Simulation summary

YAgS2 (space group P3m1) was studied in HISS, where its calculated smallest direct gap equals 3.853 eV.

Within PBEsol+DMFT, hexagonal close-packed Ni is found to have a largest lasting moment of a d shell in the paramagnet of 0.326 μB and a largest instantaneous moment of a d shell of 1.040 μB.

Mg4B15Ge (space group P1) (close pair) was studied in PBEsol (remark: doubtful), where its interaction energy of the pair (negative for attraction) equals -0.964 eV.

Co2GeSi (space group R3) was studied in PBEsol, where its calculated gap between filled and empty levels equals 0.000 eV.

Within PBEsol, the (101) surface of Y5Sc4In4 (space group I4/m) (13.2 Å film) is found to have a calculated band gap of 0.00 eV.

The (110) surface plane of BaCd2 (space group Imma) (11.0 Å film) was studied in HSE12, where its work function equals 2.86 eV.

The (10-10) surface plane of Sr2PtIn6 (space group P-3m1) (22.8 Å film) was studied in HSE06, where its density of states within about 0.2 eV of the Fermi level equals 0.448 states/eV per atom.

Within r2SCAN, a neutral Cd-on-Cl antisite defect (Cd_{Cl}) in CsScCdCl6 (space group P312) (27-atom cell) is found to have a net spin moment of the cell of 1 μB and a largest spin moment on one atom of 0.182 μB.

S at the Se position (S_{Se}) in Ti5Se4 (space group I4/m) (1 in 12) was studied in SG4, where its density of states within about 0.4 eV of the Fermi level equals 0.732 states/eV per atom.

Cl at the O position (Cl_{O}) (site 11 of 14) in La2Si2O7 (space group P1) (1 in 28) was studied in MS-PBEl (remark: doubtful: it includes the strain energy of another functional's geometry), where its substitution energy equals 5.83 eV.

Within r2SCAN, the (100) surface plane of Rh2InP (space group Pmmn) (3.5 Å film) is found to have a work function of 4.55 eV.

Ge at the As position (Ge_{As}) in BaCu6As2 (space group P4/mmm) (25% Ge) was studied in r2SCAN, where its density of states within about 0.4 eV of the Fermi level equals 0.325 states/eV per atom.

Within r2SCAN+rVV10, the (100) surface plane of CsCaMnCl6 (space group C2) (10.4 Å film) is found to have a largest spin moment on one atom of 3.767 μB.

The (010) surface plane of CuAl2Se3I (space group Cm) (5.8 Å film) was studied in rev-vdW-DF2, where its electron affinity equals 4.70 eV.

Within HSE06, the (10-11) surface plane of CaZrO3 (space group R-3) (9.2 Å film) is found to have a surface energy of 1.27 J/m2.

Within LDA, Ag at the Zn position (Ag_{Zn}) (site 3 of 3) in Ca2Zn4Ga3Si (space group P-4m2) (1 in 12) (remark: doubtful: it includes the strain energy of another functional's geometry) is found to have a substitution energy of 0.08 eV.

Within PBEsol, a neutral Ga-on-In antisite in InGa4BP6 (space group P3m1) (48-atom cell, from the pure elements) is found to have a formation energy of -0.80 eV.

Within N12-SX, the (001) surface plane of scheelite-type RbReO4 (13.0 Å film) is found to have a calculated smallest direct gap of 6.015 eV.

Within HSE06, the (10-10) surface of Y3PtAl3Ge2 (space group P-62m) (12.0 Å film) (remark: doubtful: it includes the strain energy of another functional's geometry) is found to have a surface energy of 1.04 J/m2.

Within HSE06, the (100) surface of BeHgS2 (space group Pna21) (6.4 Å film) is found to have a surface energy of 0.28 J/m2.

CaZnPH (space group R-3m) was studied in PBEsol, where its elastic constant C13 equals 29.21 GPa, its elastic constant C33 equals 111.1 GPa, its elastic constant C44 equals 48.04 GPa, its Poisson's ratio (Hill average) equals 0.197, its longitudinal speed of sound in a polycrystal equals 6.141 km/s and its transverse speed of sound in a polycrystal equals 3.773 km/s.

Within MACE-MPA-0 (machine-learned potential), BaPtZnIn (space group R3m) is found to have a lowest optical phonon at the zone centre (negative if imaginary) of 60.41 cm⁻¹.

Within OFR2, Fe at the Co position (Fe_{Co}) (site 5 of 5) in Ru2Rh3Co5 (space group P3m1) (5% Fe) is found to have a density of states within about 0.4 eV of the Fermi level of 1.148 states/eV per atom, a spin polarisation near the Fermi level of -14.88 %, a net spin moment of the cell of 38.65 μB and a largest spin moment on one atom of 2.763 μB.

Within r2SCAN, the (110) surface plane of Hf5Ru4In (space group P4/mmm) (4.5 Å film) is found to have a mean distance to the nearest neighbour of 2.670 Å, a distance between the film's outermost nuclei of 2.255 Å and a shortest distance between two atoms of 2.564 Å.

Within HSE06, Zn2ZrF8 (space group C2/m) is found to have a lattice constant a of 9.485 Å, a lattice constant b of 7.025 Å, a lattice constant c of 4.315 Å, a density of 4.325 g/cm³, a mean distance to the nearest neighbour of 1.999 Å and a β of the conventional cell of 92.85 °.

Li2RaGeSe4 (space group I-42m) was studied in MS0, where its hole mass (harmonic mean over directions) equals 0.878 m_e.

Within TM, Bi at the Sn position (Bi_{Sn}) in AuSn2 (space group C2/c) (1 in 16) is found to have a density of states within about 0.4 eV of the Fermi level of 0.448 states/eV per atom.

Within PBEsol+DMFT, Al at the Mn position (Al_{Mn}) in Heusler MnCo2Ge (1 in 8) is found to have a largest lasting moment of a d shell in the paramagnet of 3.366 μB and a largest instantaneous moment of a d shell of 3.554 μB.

Within r2SCAN, B19′ TiPd is found to have a volume of 15.5 Å³/atom. Measurements on TiPd (Pm-3m) find a volume of 16.08 Å³/atom (diffraction).

LiScTi2O6 (space group Pmc21) was studied in N12 (remark: doubtful: it includes the strain energy of another functional's geometry), where its formation energy equals -2.99 eV/atom.

Within PBEsol, Cs2WOBr5 (space group I4mm) is found to have a formation energy of -1.48 eV/atom.

Ca2Au2Mg3ZnGa2 (space group C2) was studied in PBEsol, where its transverse speed of sound in a polycrystal equals 2.317 km/s and its elastic Debye temperature equals 280.6 K.